Calculated properties

monoclinic ordered W0.75Mo0.25Se0.75Te1.25 (space group Pm); r2SCAN+D3(BJ); unit-cell parameter a 6.178 Å; unit-cell edge length b 3.403 Å; c 13.84 Å; ρ_calc 8.708 g/cc; mean nearest-neighbor separation 2.629 Å; cell angle beta (conventional cell) 93.83 degrees
Ba2AgSi3 (space group Fddd), +1.2% uniaxial strain along [001]; DFT (PBE); unit-cell parameter a 8.627 Å; unit-cell edge length b 14.96 Å; c 20.08 Å; ρ_calc 4.786 g/cc; mean nearest-neighbor separation 2.779 Å; distance from barium to the closest atom in its first coordination shell 3.400 Å [observed: Ba2AgSi3 (Fddd): a = 8.613, b = 14.927, c = 19.639 Å (on the paper's own axes)]
Hf2ZrTiO8 (space group P-42m), -1.2% biaxial strain in the (001) plane; DFT (r2SCAN); unit-cell parameter a 4.978 Å; c 5.112 Å; ρ_calc 8.179 g/cc; mean nearest-neighbor separation 1.980 Å; distance from zirconium to the closest atom in its first coordination shell 2.140 Å; longest center-to-vertex distance in the Zr coordination polyhedron 2.252 Å
NbSiC2 (space group P3m1); DFT (PBEsol); unit-cell parameter a 3.205 Å; c 21.74 Å; ρ_calc 4.979 g/cc; mean nearest-neighbor separation 1.964 Å
Zr2CS MAX phase, 2.5 GPa; DFT (PBEsol); unit-cell parameter a 3.372 Å; c 12.06 Å; ρ_calc 6.334 g/cc; mean nearest-neighbor separation 2.386 Å; distance from carbon to the closest atom in its first coordination shell 2.300 Å; longest center-to-vertex distance in the C coordination polyhedron 2.300 Å [observed: Zr2CS (MAX phase, P63/mmc) at ambient pressure: a = 3.4, c = 12.13 Å; Zr2CS (P63/mmc) at ambient pressure: density 6.2 g/cm³ (theoretical density from lattice parameters)]
orthorhombic NiCo2Ti3Si3 (space group Amm2); DFT (PBEsol); unit-cell parameter a 3.668 Å; unit-cell edge length b 10.32 Å; c 6.007 Å; ρ_calc 5.904 g/cc; mean nearest-neighbor separation 2.391 Å; distance from titanium to the closest atom in its first coordination shell 2.545 Å
rhombohedral Al2Se3 (space group R3), under biaxial strain of +2.25% in the (0001) plane; DFT (r2SCAN); unit-cell parameter a 6.855 Å; c 19.07 Å; ρ_calc 3.734 g/cc; mean nearest-neighbor separation 2.359 Å; distance from selenium to the closest atom in its first coordination shell 2.284 Å; longest center-to-vertex distance in the Se coordination polyhedron 2.701 Å [observed: unstrained Al2Se3 (defect wurtzite, P63mc): density 3.91 g/cm³]
orthorhombic ordered Si0.5Ge0.5 (space group Imm2), under biaxial strain of -1% in the (001) plane; DFT (PBE); unit-cell parameter a 3.913 Å; unit-cell edge length b 12.92 Å; c 6.873 Å; ρ_calc 3.850 g/cc; mean nearest-neighbor separation 2.397 Å; distance from silicon to the closest atom in its first coordination shell 2.377 Å
hexagonal Mo3NbS8 (space group P-6m2), under biaxial strain of +1.5% in the (0001) plane; PBE+D3(BJ); unit-cell parameter a 3.233 Å; c 23.87 Å; ρ_calc 4.898 g/cc; mean nearest-neighbor separation 2.426 Å; distance from niobium to the closest atom in its first coordination shell 2.451 Å; longest center-to-vertex distance in the Nb coordination polyhedron 2.451 Å
trigonal SnCuAg2 (space group P3m1), 5 GPa; DFT (PBE); unit-cell parameter a 3.030 Å; c 8.891 Å; ρ_calc 9.346 g/cc; mean nearest-neighbor separation 2.741 Å; distance from copper to the closest atom in its first coordination shell 2.671 Å; longest center-to-vertex distance in the Cu coordination polyhedron 3.030 Å
rhombohedral VTiC2 (space group R-3m), under biaxial strain of -1% in the (11-20) plane; DFT (PBE); unit-cell parameter a 2.977 Å; c 14.57 Å; ρ_calc 5.427 g/cc; mean nearest-neighbor separation 2.086 Å; distance from carbon to the closest atom in its first coordination shell 2.073 Å; longest center-to-vertex distance in the C coordination polyhedron 2.141 Å
rhombohedral ordered Ga0.2Al0.8P0.8As0.2 (space group R3m), 6 GPa; DFT (r2SCAN); unit-cell parameter a 3.820 Å; c 46.79 Å; ρ_calc 3.172 g/cc; mean nearest-neighbor separation 2.330 Å; distance from phosphorus to the closest atom in its first coordination shell 2.321 Å; longest center-to-vertex distance in the P coordination polyhedron 2.333 Å
TaN (space group P63/mmc), -1.5% biaxial strain in the (0001) plane; DFT (r2SCAN); unit-cell parameter a 2.863 Å; c 5.935 Å; ρ_calc 15.37 g/cc; mean nearest-neighbor separation 2.221 Å; distance from nitrogen to the closest atom in its first coordination shell 2.221 Å; longest center-to-vertex distance in the N coordination polyhedron 2.221 Å [observed: unstrained TaN (P63/mmc): a = 3.048, c = 4.918 Å (diffraction); unstrained TaN (ε, hexagonal, P-62m): density 13.8 g/cm³]
orthorhombic ordered RuCl2.5Br0.5 (space group Amm2), under biaxial strain of +3% in the (001) plane; PBE+D3(BJ); unit-cell parameter a 5.824 Å; unit-cell edge length b 10.85 Å; c 6.103 Å; ρ_calc 3.957 g/cc; mean nearest-neighbor separation 2.381 Å; distance from bromine to the closest atom in its first coordination shell 2.486 Å
CsCl-type RuSc, 6 GPa; DFT (PBEsol); unit-cell parameter a 3.132 Å; ρ_calc 7.892 g/cc; mean nearest-neighbor separation 2.712 Å; distance from ruthenium to the closest atom in its first coordination shell 2.712 Å; longest center-to-vertex distance in the Ru coordination polyhedron 2.712 Å; relative volume variation -3.492 % [observed: RuSc (B2, Pm-3m) at ambient pressure: density 7.4 g/cm³; RuSc (CsCl type, Pm-3m) at ambient pressure: a = 3.203 Å]
monoclinic ordered Sn0.5Si0.5O2 (space group P21/c); DFT (PBEsol); unit-cell parameter a 5.274 Å; unit-cell edge length b 4.552 Å; c 5.287 Å; ρ_calc 5.931 g/cc; mean nearest-neighbor separation 1.820 Å; cell angle beta (conventional cell) 111.5 degrees
SnSi6C (space group Cm); DFT (PBEsol); unit-cell parameter a 12.26 Å; unit-cell edge length b 3.681 Å; c 6.594 Å; ρ_calc 3.386 g/cc; mean nearest-neighbor separation 2.162 Å; cell angle beta (conventional cell) 99.70 degrees
tetragonal MoGeSi (space group I4mm), under uniaxial strain of -0.75% in the [001] direction; DFT (PBEsol); unit-cell parameter a 3.250 Å; c 7.953 Å; ρ_calc 7.774 g/cc; mean nearest-neighbor separation 2.609 Å; distance from molybdenum to the closest atom in its first coordination shell 2.624 Å; longest center-to-vertex distance in the Mo coordination polyhedron 2.710 Å
orthorhombic W3NbSe8 (space group Imm2), under biaxial strain of +2% in the (010) plane; PBE+D3(BJ); unit-cell parameter a 3.384 Å; unit-cell edge length b 25.14 Å; c 5.860 Å; ρ_calc 8.502 g/cc; mean nearest-neighbor separation 2.554 Å; distance from selenium to the closest atom in its first coordination shell 2.542 Å
rhombohedral Al2Ga2BP5 (space group R3m), under uniaxial strain of -1.5% in the [11-20] direction; DFT (PBE); unit-cell parameter a 3.765 Å; c 46.66 Å; ρ_calc 3.155 g/cc; mean nearest-neighbor separation 2.249 Å; distance from phosphorus to the closest atom in its first coordination shell 1.976 Å; longest center-to-vertex distance in the P coordination polyhedron 2.375 Å
trigonal ordered Hf0.5Ti0.5S2 (space group P-3m1); PBE+D3(BJ); unit-cell parameter a 3.499 Å; c 11.27 Å; ρ_calc 4.929 g/cc; mean nearest-neighbor separation 2.481 Å; distance from sulfur to the closest atom in its first coordination shell 2.442 Å; longest center-to-vertex distance in the S coordination polyhedron 2.520 Å
tetragonal HfSi4C3Ge2 (space group I-4m2), under uniaxial strain of -1% in the [001] direction; DFT (PBEsol); unit-cell parameter a 3.399 Å; c 25.75 Å; ρ_calc 5.271 g/cc; mean nearest-neighbor separation 2.035 Å; distance from silicon to the closest atom in its first coordination shell 1.906 Å; longest center-to-vertex distance in the Si coordination polyhedron 1.965 Å
trigonal TiSiC2 (space group P3m1), under biaxial strain of +1% in the (0001) plane; DFT (PBEsol); unit-cell parameter a 3.214 Å; c 15.75 Å; ρ_calc 3.535 g/cc; mean nearest-neighbor separation 1.939 Å; distance from carbon to the closest atom in its first coordination shell 1.857 Å; longest center-to-vertex distance in the C coordination polyhedron 2.070 Å
tetragonal AgSrSF (space group P4/nmm), under uniaxial strain of -1.2% in the [001] direction; DFT (PBEsol); unit-cell parameter a 4.055 Å; c 8.807 Å; ρ_calc 5.654 g/cc; mean nearest-neighbor separation 2.551 Å; distance from fluorine to the closest atom in its first coordination shell 2.462 Å; longest center-to-vertex distance in the F coordination polyhedron 2.462 Å [observed: unstrained AgSrSF (P4/nmm): a = 4.059 Å]
tetragonal Ga2CdO4 (space group I-4), 4 GPa; DFT (PBEsol); unit-cell parameter a 4.934 Å; c 7.788 Å; ρ_calc 5.533 g/cc; mean nearest-neighbor separation 1.884 Å; mean Ga-site bond distance (CN = 4) 1.836 Å [observed: Ga2CdO4 (spinel, Fd-3m) at ambient pressure: density 6.62 g/cm³ (X-ray density)]
rhombohedral MoTiCSi (space group R3m); DFT (r2SCAN); unit-cell parameter a 3.074 Å; c 19.14 Å; ρ_calc 5.850 g/cc; mean nearest-neighbor separation 2.245 Å; distance from titanium to the closest atom in its first coordination shell 2.098 Å; longest center-to-vertex distance in the Ti coordination polyhedron 2.098 Å
orthorhombic PdPbO2 (space group Imma); DFT (PBEsol); unit-cell parameter a 5.446 Å; unit-cell edge length b 9.470 Å; c 4.627 Å; ρ_calc 9.620 g/cc; mean nearest-neighbor separation 2.108 Å [observed: a = 5.463, b = 9.46, c = 4.66 Å (diffraction, on the paper's own axes)]
KLaZr2O6 (space group I-42m), -1.2% biaxial strain in the (001) plane; DFT (r2SCAN); unit-cell parameter a 5.677 Å; c 8.486 Å; ρ_calc 5.542 g/cc; mean nearest-neighbor separation 2.193 Å; distance from potassium to the closest atom in its first coordination shell 2.774 Å; longest center-to-vertex distance in the K coordination polyhedron 3.544 Å
hexagonal ReMoS2Se2 (space group P-6m2); PBE+D3(BJ); unit-cell parameter a 3.153 Å; c 12.54 Å; ρ_calc 7.755 g/cc; mean nearest-neighbor separation 2.469 Å
tetragonal Ni2LaAs2 (space group P4/nmm), under biaxial strain of -3.6% in the (001) plane; DFT (PBE); unit-cell parameter a 4.119 Å; c 9.876 Å; ρ_calc 8.050 g/cc; mean nearest-neighbor separation 2.553 Å; distance from nickel to the closest atom in its first coordination shell 2.393 Å; longest center-to-vertex distance in the Ni coordination polyhedron 2.447 Å [observed: unstrained Ni2LaAs2 (tetragonal CaBe2Ge2-type, P4/nmm): c = 9.47 Å (diffraction)]
CdCu3O4 (space group P3m1); DFT (PBE); unit-cell parameter a 3.275 Å; c 11.09 Å; ρ_calc 5.916 g/cc; mean nearest-neighbor separation 1.989 Å
Zr3Nb3C4 (space group P-3m1), at 5 GPa; DFT (PBEsol); unit-cell parameter a 3.174 Å; c 15.77 Å; ρ_calc 7.247 g/cc; mean nearest-neighbor separation 2.193 Å; average first-shell bond length around the Zr site 2.254 Å